| Formula | Space group | Case | Functional | Result | observed |
|---|---|---|---|---|---|
| O4 Sc1 Ta1 | P-4m2 | - | r²SCAN | heat of formation -3.36 eV atom⁻¹ | - |
| Ba2 O6 Sn1 Zr1 | Fm-3m | - | LDA | D_calc 6.855 g cm⁻³; mean NN distance 2.230 Å; lattice parameter a 8.255 Å; average Sn-site bond length (6 nearest neighbors) 2.057 Å | - |
| nitratine (NaNO3) | R-3c | - | HSE06@PBE | calculated bandgap energy 5.20 eV | - |
| ReTe2 | P-3m1 | - | rev-vdW-DF2 | heat of formation 0.32 eV atom⁻¹ | - |
| MoGeSi | I4mm | +2.4% biaxial strain in the (110) plane, other dimensions held | PBEsol | mean NN distance 2.636 Å; distance from silicon to the closest atom in its first coordination shell 2.625 Å; longest Si–neighbour distance in the first coordination sphere 2.825 Å | - |
| Cr2 O7 Si1 Zn2 | P-421m | - | PBE+U | lattice parameter a 7.906 Å; unit cell dimension c 5.166 Å | - |
| O2 Pt1 | - | two-dimensional (2D) nanosheet | MACE-MPA-0 (machine-learned potential) | heat of formation -0.59 eV atom⁻¹ | - |
| Ge1 Se3 Sr1 | R32 | - | PBE | D_calc 4.621 g cm⁻³; mean NN distance 2.713 Å; lattice parameter a 7.417 Å; unit cell dimension c 17.98 Å; average Se-site bond length (2 nearest neighbors) 2.665 Å | - |
| Be3 Co1 Mn1 Zn3 | P-4m2 | [110], [001] shear strain component = +4.5% | r²SCAN | net spin moment 0.44 μB/atom | - |
| Cd6 S5 Se1 | P-4m2 | - | PET-OMAD-S+D3(BJ) (machine-learned potential) | heat of formation -0.63 eV atom⁻¹ | - |
| C3 Ge2 Sn1 | Cc | Cc atomic arrangement | PBEsol | volume 13.1 Å³ per atom | - |
| SrBi2Ta2O9 | I4/mmm | at 6 GPa | r²SCAN | lattice parameter a 3.883 Å; unit cell dimension c 24.00 Å; D_calc 9.281 g cm⁻³; mean NN distance 2.090 Å; distance from bismuth to the closest atom in its first coordination shell 2.285 Å; longest Bi–neighbour distance in the first coordination sphere 2.285 Å | SrBi2Ta2O9 (orthorhombic layered perovskite, Cmc21) at ambient pressure: density 8.785 g/cm³ (theoretical density from lattice constants); SrBi2Ta2O9 (I4/mmm) at ambient pressure: a = 3.927, c = 25.142 Å (diffraction) |
| As1 In4 N3 | Pmm2 | 10 GPa | LDA | density of electronic states g(E) within roughly 0.2 eV on either side of the Fermi level 0.094 states/eV per atom | - |
| F6 Ni1 Rb1 V1 | Imma | - | r²SCAN | net spin moment 0.00 μB/atom | - |
| Ge2ZrTiO6 | I4mm | - | PBE | heat of formation -2.23 eV atom⁻¹ | - |
| Cd1 Mg2 O4 Zn1 | P3m1 | [1-100], [0001] shear strain component = +2.25% | LDA | strain energy per atom 0.676 meV per atom; stress in shear 0.759 GPa | - |